With EAM (force field), we obtain for Ti2TaCu6 (P6/mmm) a lowest q = 0 optical phonon frequency ν_opt (minus sign if imaginary) of -46.87 cm⁻¹. Calculations on HgRb2Se (Fm-3m) with GGA-PBEsol yield a mh* (harmonic average over directions) of 0.696 m0, a shear modulus (VRH average) of 10.05 GPa, a VRH-averaged elastic modulus E of 25.44 GPa, an elastic stiffness c11 of 26.81 GPa and an elastic stiffness c12 of 13.64 GPa. Calculations on zinc-blende GaSb (F-43m) (+1.6% biaxial strain in the (111) plane) with r²SCAN yield a lowest q = 0 optical phonon frequency ν_opt (minus sign if imaginary) of 214.1 cm⁻¹, a lattice thermal conductivity at room temperature, averaged over x, y and z of 31.67 W/m·K, a κph(300 K) perpendicular to the c axis of 30.70 W/m·K, a lattice thermal conductivity κL along c at room temperature of 33.61 W/m·K and an isotropic average of the lattice thermal conductivity tensor at room temperature in the absence of isotopic disorder of 32.42 W/m·K. As measured, unstrained GaSb (F-43m) has a thermal conductivity of 40 W/(m K) (300 K). As measured, unstrained GaSb (cubic, F-43m) has a thermal conductivity of 0.35 W/(cm K) (298 K). As measured, unstrained GaSb (zincblende, F-43m) has a thermal conductivity of 0.33 W/(cm K). With DFT-LDA, we obtain for BiCaSbF8 (Cm) a mh* (harmonic average over directions) of 2.117 m0.